First-principles data

formula, symmetry, case, observed, theory, remark, top zone-centre optical mode [1/cm]
CoSb3 skutterudite, -, P = 0.5 GPa, CoSb3 (Im-3) at ambient pressure: highest zone-centre phonon 275 cm⁻¹ (infrared reflectivity), r2SCAN, without LO-TO splitting, 271
tetragonal AlAs2Ga2N, "I-4m2, tetragonal", P = 10 GPa, -, PBEsol, without LO-TO splitting, 498